{"compound": "rock-salt radium selenide", "method": "DFT-r2SCAN", "D_calc [g/cm³]": 6.311, "avg. NN distance rNN [Å]": 3.424, "lattice parameter a [Å]": 6.847, "average distance from the Se site to its 6 nearest neighbors [Å]": 3.424, "experiment": "density = 6.43 g/cm³, a = 6.8 Å"}
{"compound": "orthorhombic TaWCo4", "space_group": "Cmmm", "method": "PET-OMat-S (machine-learned potential)", "remark": "doubtful: the cells may differ in a second way, such as a distortion that only some of them made, so their differences needn't come from the stated change", "lowest Γ-point phonon frequency excluding acoustic modes (imaginary reported as negative) [1/cm]": -77.05}
{"compound": "TiSe2", "space_group": "P63mc", "system": "-0.8% biaxial strain in the (0001) plane", "method": "HSE06+D3(BJ)", "atomic volume [Å³ per atom]": 20.4, "experiment": "unstrained TiSe2 (P-3m1): volume = 21.80 Å³/atom (diffraction)"}
{"compound": "InGaAlSb3", "space_group": "Cc", "method": "PBE0", "theoretical smallest direct gap [eV]": 1.524}
{"compound": "monoclinic Cu2HgSiSTe2Se", "space_group": "Cm", "system": "shear strain of +1.2% between the [001] and [010] directions", "method": "DFT-r2SCAN", "remark": "without LO-TO splitting", "highest-frequency Γ mode without LO–TO splitting [1/cm]": 470}
{"compound": "Li7O2Cl3", "space_group": "I4/mmm", "system": "at 1.5 GPa", "method": "DFT-PBEsol", "atomic volume [Å³ per atom]": 12.0}
{"compound": "alpha-N", "space_group": "Pa-3", "system": "at 4.5 GPa", "method": "rVV10", "remark": "without LO-TO splitting", "highest-frequency Γ mode without LO–TO splitting [1/cm]": 2383, "experiment": "N2 (Pa-3) at ambient pressure: highest zone-centre phonon = 2328 cm⁻¹ (Raman)"}
{"compound": "tetragonal Ir3Zn", "space_group": "I4/mmm", "method": "PET-OMat-S (machine-learned potential)", "atomic volume [Å³ per atom]": 14.3}
{"compound": "orthorhombic calcium zirconate", "space_group": "Pnma", "method": "evGW@r2SCAN", "theoretical band-gap energy [eV]": 6.45}
{"compound": "rhombohedral MgHfP2", "space_group": "R-3m", "method": "r2SCAN+SOC", "atomic volume [Å³ per atom]": 18.7}
{"compound": "Pt2Si", "space_group": "I4/mmm", "method": "TM", "electronic density of states near the Fermi level (within about 0.4 eV) [states/eV per atom]": 0.273}
{"compound": "monoclinic Au2CrInO4", "space_group": "C2/m", "method": "optB86b-vdW+U", "remark": "not the ground state", "net spin moment [Bohr magnetons per atom]": 0.00}